Q: What does HSE06 give for tetragonal As3Cd4Rb (space group P4/mmm)?
A: The calculated smallest direct gap is 0.64 eV.

Q: What does r2SCAN+rVV10 give for orthorhombic I2O2TaTl (space group Amm2)?
A: The calculated smallest direct gap is 2.13 eV.

Task: estimate the HSE06 result for monoclinic sodium thiocarbonate (space group C2/c).
Answer: calculated smallest direct gap 2.57 eV

Q: What does HSE06+D3 give for Y2CBr2 (space group R-3m)?
A: The calculated smallest direct gap is 1.63 eV and the mass density is 5.12 g/cm3.

Q: What does HSE06 give for orthorhombic potassium trifluorostannate(II) (space group Pnma)?
A: The calculated smallest direct gap is 4.36 eV.

Task: estimate the r2SCAN result for orthorhombic lead hafnate (space group Pbam).
Answer: calculated smallest direct gap 3.24 eV
As measured, PbHfO3 (Pbam) has a band gap of 3.4 eV (perovskite, optical measurement).

Task: estimate the HSE06 result for Na2Sn2O3 (space group Pmn21).
Answer: calculated smallest direct gap 2.48 eV

Q: What does HSE06 give for trigonal O14Rb3V5 (space group P31m)?
A: The calculated smallest direct gap is 3.59 eV.

Task: estimate the HSE06 result for monoclinic Li2Se3Sn (space group Cc).
Answer: calculated smallest direct gap 2.17 eV

Task: estimate the HSE06 result for KCuTe (space group P63/mmc).
Answer: calculated smallest direct gap 1.66 eV

Q: What does r2SCAN+rVV10 give for orthorhombic lithium metasilicate (space group Ama2)?
A: The calculated smallest direct gap is 4.21 eV.

Q: What does HSE06 give for Na3YBi2 (space group Pmn21)?
A: The calculated smallest direct gap is 1.12 eV.

Q: What does HSE06 give for rhombohedral potassium cyanate (space group R-3m)?
A: The calculated smallest direct gap is 5.69 eV.

Task: estimate the HSE06+D3 result for tetragonal silver tetrathiophosphate (space group I-42m).
Answer: calculated smallest direct gap 2.59 eV, mass density 4.79 g/cm3 and energy relative to competing phases 15 meV/atom
As measured, Ag3PS4 (Pmn21) has a band gap of 2.43 eV (powder, diffuse reflectance).

Task: estimate the r2SCAN result for trigonal O6Sc2W (space group P321).
Answer: calculated smallest direct gap 3.61 eV

Task: estimate the HSE06 result for monoclinic S4SiTl4 (space group Cc).
Answer: calculated smallest direct gap 2.68 eV

Task: estimate the rev-vdW-DF2 result for orthorhombic CdHg2I6 (space group C222).
Answer: calculated smallest direct gap 1.23 eV

Q: What does HSE06 give for TaI2ClF6 (space group C2/c)?
A: The calculated smallest direct gap is 2.10 eV.

Q: What does HSE06 give for wurtzite magnesium sulphide?
A: The calculated smallest direct gap is 4.53 eV.

Q: What does r2SCAN give for Na2CaTa2O7 (space group I4/mmm)?
A: The calculated smallest direct gap is 3.03 eV.

Task: estimate the HSE06 result for TeBr2 (space group Cmcm).
Answer: calculated smallest direct gap 0.86 eV

Q: What does HSE06 give for trigonal thallium(I) molybdate?
A: The calculated smallest direct gap is 4.25 eV.

Task: estimate the HSE06 result for cubic AsBrCl4 (space group P-43m).
Answer: calculated smallest direct gap 1.92 eV

Q: What does HSE06 give for rhombohedral scandium(III) selenide (space group R-3)?
A: The calculated smallest direct gap is 2.08 eV.
When Sc2Se3 (Fddd) is measured, the band gap is 2.13 eV.